{"formula": "ordered Sr₀.₃₇₅Ca₀.₆₂₅", "sg": "Cmmm", "xc": "r2SCAN+SOC", "mean density of states in a window of roughly ±0.4 eV centred on E_F [states/eV per atom]": 1.125}
{"formula": "Ti₅WZn₂", "sg": "I4/mmm", "case": "(100) facet, thickness t = 9.0 Å", "xc": "DFT-r2SCAN", "E_surf [J/m2]": 2.09}
{"formula": "Ti4Fe5Ga", "sg": "P4/mmm", "case": "(110) surface, 6.2 Å film", "xc": "DFT-r2SCAN", "remark": "doubtful", "mean density of states in a window of roughly ±0.2 eV centred on E_F [states/eV per atom]": 0.789, "spin polarization around the Fermi energy [%]": -32.15, "largest single-site spin moment (m_max) [μ_B]": 2.473}
{"formula": "δ′-Ti₂N", "xc": "DFT-PBEsol", "mean density of states in a window of roughly ±0.2 eV centred on E_F [states/eV per atom]": 0.414}
{"formula": "Cu₂HgGeSSe₃", "sg": "Cm", "case": "substitutional platinum on the copper site, on 1 of 8 sublattice sites", "xc": "DFT-r2SCAN", "lattice parameter a [Å]": 8.081, "unit cell dimension b [Å]": 8.087, "c-axis length [Å]": 6.837, "mean distance between the dopant and its 4 nearest neighbours [Å]": 2.471, "volumetric strain based on volume per atom [%]": 0.773}
{"formula": "MgScCrS₄", "sg": "Imma", "case": "substitutional hafnium on the scandium site, on 1 of 4 sublattice sites", "xc": "TM", "remark": "doubtful: the moment doesn't fit the electron count, so bands are partly filled on this k-mesh", "net magnetic moment of the simulation cell (spin only) [μ_B]": 12.56, "largest single-site spin moment (m_max) [μ_B]": 3.040}
{"formula": "La₂Ni₃MnSi₄", "sg": "P-4m2", "xc": "DFT-r2SCAN", "lattice parameter a [Å]": 4.079, "c-axis length [Å]": 9.969, "calculated density [g cm⁻³]": 6.218, "mean nearest-neighbour distance [Å]": 2.544, "average distance from Ni to its 4 nearest neighbors [Å]": 2.381}
{"formula": "NiCu₅Al₆", "sg": "Cmmm", "case": "neutral vacancy on the aluminum sublattice (next to 6 Al, 6 Cu and 2 Ni), supercell size: 36 atoms, reference: pure elements", "xc": "optB86b-vdW", "remark": "doubtful: it includes the strain energy of another functional's geometry", "E_form [eV]": 0.62}
{"formula": "AgCu₅", "sg": "Amm2", "case": "(010) facet, thickness t = 7.9 Å", "xc": "DFT-r2SCAN", "mean density of states in a window of roughly ±0.2 eV centred on E_F [states/eV per atom]": 0.335}
{"formula": "Y₅RhPd₄", "sg": "P4/mmm", "case": "(101) facet, thickness t = 10.1 Å", "xc": "r2SCAN+rVV10", "E_surf [J/m2]": 1.67}
{"formula": "Y₂Co₃Al", "sg": "R-3m", "xc": "DFT-r2SCAN", "remark": "doubtful: it includes the strain energy of another functional's geometry", "enthalpy of formation [eV per atom]": -0.15}
{"formula": "ordered K₀.₅Na₀.₂₅Li₀.₂₅AgI₂", "sg": "P222", "xc": "DFT-r2SCAN", "enthalpy of formation [eV per atom]": -1.02}
{"formula": "RuCo₅Cu₂", "sg": "P-6m2", "xc": "DFT-PBEsol", "bulk modulus B_0 [GPa]": 228}
{"formula": "EuZn₁₁", "sg": "I4₁/amd", "xc": "PET-OMat-S (machine-learned potential)", "enthalpy of formation [eV per atom]": -0.20}
{"formula": "Al₂Te₅", "sg": "C2/m", "case": "2D slab, 3-layer-thick film", "xc": "HSE06+D3", "calculated VBM–CBM gap [eV]": 1.62}
{"formula": "CdSn₄Te₅", "sg": "I4/m", "case": "(100) facet, thickness t = 9.8 Å", "xc": "PET-OMAD-S (machine-learned potential)", "E_surf [J/m2]": 0.29}
{"formula": "ordered In₀.₅Ga₀.₅AlO₃", "sg": "C2/c", "xc": "DFT-HSE06", "enthalpy of formation [eV per atom]": -2.38}
{"formula": "ordered Mg₀.₂₅Zn₀.₇₅S", "sg": "I-42m", "xc": "DFT (LDA)", "calculated largest E_g near the Fermi energy [eV]": 2.187, "calculated highest occupied to lowest unoccupied eigenvalue gap [eV]": 2.187, "expt.": "Mg0.25Zn0.75S (alloy, P63mc): band gap = 3.95 eV (film, 300 K, optical transmission)"}
{"formula": "Ge7Si7C2", "sg": "Cm", "case": "neutral H interstitial, 32-atom cell", "xc": "DFT-HSE06", "remark": "doubtful", "net magnetic moment of the simulation cell (spin only) [μ_B]": 0.000, "largest single-site spin moment (m_max) [μ_B]": 0.001}
{"formula": "SrPb₃Ti₄O₁₂", "sg": "Amm2", "case": "substitutional indium on the lead site (site 1 of 3), on 1 of 6 sublattice sites", "xc": "DFT-PBEsol", "remark": "doubtful: it relaxed to a cell whose proportions differ from the given one's by over 8%", "substitution energy [eV]": 1.11}
{"formula": "HfRuSb", "sg": "F-43m", "case": "(110) surface, 17.7 Å film", "xc": "TM", "remark": "doubtful: it includes the strain energy of another functional's geometry", "E_surf [J/m2]": 1.77}
{"formula": "Mo4Rh8Co3Ni", "sg": "Cm", "xc": "DFT-PBEsol", "calculated VBM–CBM gap [eV]": 0.00}
{"formula": "PtTe", "sg": "R-3m", "case": "substitutional tantalum on the platinum site, on 1 of 14 sublattice sites", "xc": "OFR2", "remark": "doubtful: it includes the strain energy of another functional's geometry", "substitution energy [eV]": 0.37}
{"formula": "PtNiO₂", "sg": "R-3m", "case": "(11-20) facet, thickness t = 7.1 Å", "xc": "DFT-HSE06", "remark": "not the ground state", "mean density of states in a window of roughly ±0.2 eV centred on E_F [states/eV per atom]": 0.199, "largest single-site spin moment (m_max) [μ_B]": 1.526}